Calculations on rhombohedral Sc2PBi (11-20) (R-3m) (3.8 Å film) with r²SCAN+SOC yield an ionization potential of 4.6 eV.

With MACE-MPA-0 (machine-learned potential), we obtain for hexagonal BaPdP (P63/mmc) a shear modulus (VRH average) of 27.38 GPa, an E_VRH of 72.27 GPa, a c11 of 118.5 GPa, a c12 of 63.31 GPa, a c13 of 40.23 GPa and a c33 of 90.08 GPa.

With r2SCAN, we obtain for tetragonal Sr2BiF2 (I4/mmm) a formation energy from the elements of -3.0 eV atom⁻¹.

With PBEsol, we obtain for a Mg substitutional on In (Mg_In) in rhombohedral InFeB2O6 (R-3) (1 in 7) (remark: not the ground state) a total spin magnetic moment of the cell of 34 μB and a largest local spin magnetic moment μ_spin of 3.933 μB.

Calculations on monoclinic Ba2HgO2Br2 (010) (C2/m) (6.4 Å film) with r2SCAN yield an EA of 1.6 eV.

Calculations on hexagonal BaSrAu4 (P6/mmm) with LDA yield a density of electronic states g(E) within roughly 0.2 eV on either side of the Fermi level of 0.333 states/eV per atom.

Calculations on WMoNi2 (P4/mmm) with HSEsol yield a density of electronic states g(E) within roughly 0.4 eV on either side of the Fermi level of 0.660 states/eV per atom.

With MACE-MPA-0 (machine-learned potential), we obtain for tetragonal Ti5MoRu4 (P4/mmm) an incompressibility of 209 GPa.

Calculations on tavorite-type FeSO4F (C2/c) with MGGAC (remark: not the ground state) yield a largest local spin magnetic moment μ_spin of 4.319 μB. Measurements on it find an ordered moment of 4.32 μB (for Fe, 2 K, neutron powder diffraction).

Calculations on a neutral Pd-on-Bi antisite (Pd_Bi) in tetragonal Pd9AgBi2 (P4/mmm) (24-atom cell) with r²SCAN-L yield a density of electronic states g(E) within roughly 0.4 eV on either side of the Fermi level of 0.865 states/eV per atom.

With PET-OMat-S (machine-learned potential), we obtain for rhombohedral V3C2 (R-3c) a shear modulus (VRH average) of 127.2 GPa, an E_VRH of 326.0 GPa, a c11 of 402.3 GPa, a c12 of 161.4 GPa, a c13 of 176.4 GPa and a c33 of 408.6 GPa.

With HSE06, we obtain for a Ge substitutional on In (Ge_In) (site 1 of 2) in monoclinic In2Ga3Al3P8 (Pm) (1 in 4) a computed largest energy gap near the Fermi level of 1.252 eV and a computed HOMO-LUMO gap of 0.000 eV.

Calculations on a neutral Fe-on-Pt antisite in Mn2FePt2Ni7 (Cmmm) (24-atom cell, from the pure elements) with r2SCAN yield a ΔEf of 0.9 eV.

Calculations on MnScBiFeO6 (R3) with CHGNet 0.3.0 (machine-learned potential) yield a volume of 12 Å³ per atom.

With HSE06, we obtain for orthorhombic BaNb2O6 (100) (Pbam) (6.1 Å film) an EA of 2.8 eV.

With PBEsol, we obtain for monoclinic GeGaF5 (C2/c) (remark: doubtful) a direction-averaged hole mass mh (harmonic mean) of 7.548 m_0.

Calculations on a Sn substitutional on Al (Sn_Al) in rhombohedral Rh3Ga2Al2 (R-3m) (1 in 8) with PET-MAD-S 1.6 (machine-learned potential) yield an energy of substitution of 1.3 eV.

Calculations on a neutral Cu vacancy (site 3 of 3) in Ti4Cu3Al (P4mm) (32-atom cell) with HSE06 yield a density of electronic states g(E) within roughly 0.4 eV on either side of the Fermi level of 0.379 states/eV per atom.

With LDA, we obtain for tetragonal Au5AgZn4 (110) (P4/mmm) (4.3 Å film) a computed energy gap of 0.0 eV.

With r2SCAN, we obtain for orthorhombic InGa2P2Sb (Imm2) a formation energy from the elements of -0.3 eV atom⁻¹.

Calculations on orthorhombic KTlAu2I4 (I222) with mBJ yield a computed energy gap of 2.9 eV.

With HSE06, we obtain for a Cl substitutional on O (Cl_O) (site 1 of 3) in monoclinic NaPb2O6I (P21/c) (1 in 24) a computed largest energy gap near the Fermi level of 1.637 eV, a computed HOMO-LUMO gap of 1.637 eV, a total spin magnetic moment of the cell of 1 μB and a largest local spin magnetic moment μ_spin of 0.174 μB.

Calculations on orthorhombic MgO3 (Aea2) with PBEsol yield a volume of 9 Å³ per atom.

With HSE06, we obtain for a Sr substitutional on Ca (Sr_Ca) in rhombohedral Ca2Pd3Bi (R-3m) (25% Sr) a density of electronic states g(E) within roughly 0.4 eV on either side of the Fermi level of 0.395 states/eV per atom.